DFT results

GGA-PBE gives FePt2Cu (space group No. 47) (-1% uniaxial strain along [010]) a magnetic moment of 0.00 μB per atom. MACE-MPA-0 (machine-learned potential) gives TiN (space group No. 225) (on the lattice of InN) an elastic constant C11 of 13.36 GPa, an elastic constant C12 of 39.06 GPa and an elastic constant C44 of 80.21 GPa. GGA-PBE gives GaTaO4 (space group No. 1) (remark: doubtful: it includes the strain energy of another functional's geometry) an energy relative to the P3121 order of -38.52 meV/atom. GGA-PBE gives Ag6AlBi (space group No. 25) a longest distance from Al to its first shell of neighbours of 3.267 Å. r2SCAN meta-GGA gives GaP (space group No. 216) (on the lattice of InP) (remark: without LO-TO splitting) a highest zone-center phonon of 267 cm⁻¹. Measurements on unstrained GaP (zinc blende, F-43m) find a highest zone-centre phonon of 367 cm⁻¹ (Raman spectroscopy). GGA-PBEsol gives Mn3Cu3HgAl5 (space group No. 99) a density of 7.189 g/cm³, a mean distance to the nearest neighbour of 2.577 Å, a lattice constant a of 2.826 Å and a mean distance from the Hg site to its 12 nearest neighbours of 2.824 Å. PET-OMat-S (machine-learned potential) gives FeNiSi4 (space group No. 166) a shear modulus (Hill average) of 43.59 GPa, a Young's modulus (Hill average) of 118.8 GPa, an elastic constant C11 of 209.8 GPa, an elastic constant C12 of 114.2 GPa, an elastic constant C13 of 109.2 GPa and an elastic constant C33 of 214.9 GPa. GGA-PBEsol gives NiGe2 (space group No. 164) a formation energy of -0.09 eV per atom. PET-OMat-S (machine-learned potential) gives ordered CeTe0.5S0.5 (space group No. 123) (remark: without LO-TO splitting) a highest zone-center phonon of 193 cm⁻¹. GGA-PBE predicts that WN (space group P63/mmc) has a lattice constant a of 2.855 Å, a lattice constant c of 11.59 Å, a density of 16.05 g/cm³, a mean distance to the nearest neighbour of 2.176 Å, a shortest distance from W to its first shell of neighbours of 2.157 Å and a longest distance from W to its first shell of neighbours of 2.234 Å. Experimentally, WN (phase not stated) has a density of 15940 kg/m³, or 15.94 g/cm³. r2SCAN meta-GGA predicts that ordered PtIrSi0.5Ge1.5 (space group No. 6) has a density of states within about 0.2 eV of the Fermi level of 0.141 states/eV per atom. r2SCAN meta-GGA predicts that ordered AlAs0.5Sb0.5 (space group No. 160) has a formation energy of -0.40 eV per atom. MACE-MPA-0 (machine-learned potential) gives Al4PSbAs2 (space group I-4) (+2.4% biaxial strain in the (110) plane) a volume of 24.7 Å³ per atom. GGA-PBE gives TaW4GeSi9 (space group No. 107) (+0.5% biaxial strain in the (001) plane) a lattice constant a of 3.266 Å, a lattice constant c of 39.85 Å, a density of 9.702 g/cm³, a mean distance to the nearest neighbour of 2.625 Å, a shortest distance from Ta to its first shell of neighbours of 2.678 Å and a longest distance from Ta to its first shell of neighbours of 2.698 Å. r2SCAN meta-GGA gives W3MoO12 (space group Cm) a shortest distance from Mo to its first shell of neighbours of 1.728 Å and a longest distance from Mo to its first shell of neighbours of 1.782 Å. SevenNet-0 (machine-learned potential) gives MgRu2 (space group No. 227) a formation energy of 0.03 eV per atom. GGA-PBEsol predicts that AgCuS (space group P4/nmm) (at 12 GPa) has a lattice constant a of 3.764 Å, a lattice constant c of 5.933 Å, a density of 8.039 g/cm³, a mean distance to the nearest neighbour of 2.410 Å, a shortest distance from Ag to its first shell of neighbours of 2.480 Å and a longest distance from Ag to its first shell of neighbours of 2.749 Å. Measurements on AgCuS (stromeyerite, Cmcm) at ambient pressure find a density of 6.33 g/cm³ (calculated from X-ray cell). GGA-PBEsol gives PdIn3 (space group No. 139) a volume of 20.4 Å³ per atom. SCAN gives Ti3WGe8 (space group Amm2) a density of states within about 0.4 eV of the Fermi level of 0.529 states/eV per atom. GGA-PBE predicts that δ-AuSn (-2% uniaxial strain along [1-100]) has a theoretical band gap of 0.00 eV. Measurements on unstrained AuSn (B8_1, P63/mmc) find a band gap of 0 eV (a metal, no gap). GGA-PBEsol gives FeCd13 (space group C2/m) (+1.5% uniaxial strain along [010]) a density of states within about 0.4 eV of the Fermi level of 0.398 states/eV per atom, a spin polarisation near the Fermi level of -21.93 %, a largest spin moment on one atom of 2.167 μB and a uniaxial stress, positive in tension of 0.212 GPa. DFT-LDA predicts that TiO2 (space group No. 152) (+0.5% uniaxial strain along [0001]) (remark: doubtful) has a hole mass (harmonic mean over directions) of 1.609 m_e. In the lab, unstrained TiO2 (anatase, I41/amd) shows a hole mass of 0.8 m_e (298 K). GGA-PBEsol predicts that TiGe2N4 (space group No. 160) has a theoretical smallest direct gap of 1.333 eV. r2SCAN meta-GGA predicts that ZrFe6Ge6 (space group No. 191) (-1.2% biaxial strain in the (11-20) plane) has a volume of 13.7 Å³ per atom. Measurements on unstrained ZrFe6Ge6 (P6/mmm) find a volume of 13.59 Å³/atom (diffraction). WC predicts that ordered GaP0.75Sb0.25 (space group No. 38) has a lowest optical phonon at the zone centre (negative if imaginary) of 40.23 cm⁻¹. GGA-PBEsol gives TiIrCo2Si4 (space group No. 6) a density of states within about 0.2 eV of the Fermi level of 0.709 states/eV per atom. GGA-PBE predicts that ordered Sc0.75In0.25N (space group No. 12) (-1% biaxial strain in the (001) plane) has a volume of 11.8 Å³ per atom. GGA-PBE predicts that open-framework Si (Si24) (remark: doubtful) has a shear modulus (Hill average) of 49.43 GPa, a Young's modulus (Hill average) of 122.2 GPa, a Poisson's ratio (Hill average) of 0.236, a Vickers hardness (empirical estimate) of 7.464 GPa, a longitudinal speed of sound in a polycrystal of 8.202 km/s and a transverse speed of sound in a polycrystal of 4.823 km/s. Experimentally, Si (Fd-3m) has a shear modulus of 68.1 GPa (treated as isotropic solid), a Young's modulus of 162 GPa, a Poisson's ratio of 0.223 (isotropic aggregate from single-crystal elastic data), a longitudinal speed of sound of 8.4 km/s (298 K) and a transverse speed of sound of 5.4 km/s. Experimentally, Si (diamond, Fd-3m) has a Knoop hardness of 1150 kgf/mm² (300 K). AM05 predicts that ordered MgS0.75Te0.25 (space group No. 156) has a hole mass (harmonic mean over directions) of 0.472 m_e. optB88-vdW predicts that TaTiW2 (space group No. 47) has a volume of 16.5 Å³ per atom. GGA-PBEsol gives YSc2InN4 (space group No. 10) (remark: without LO-TO splitting) a highest zone-center phonon of 611 cm⁻¹. GGA-PBEsol gives MoCr2Si6 (space group No. 21) (+1% biaxial strain in the (010) plane, other dimensions held) an energy relative to the unstrained cell of 3.794 meV/atom and a mean in-plane stress, positive in tension of 5.150 GPa.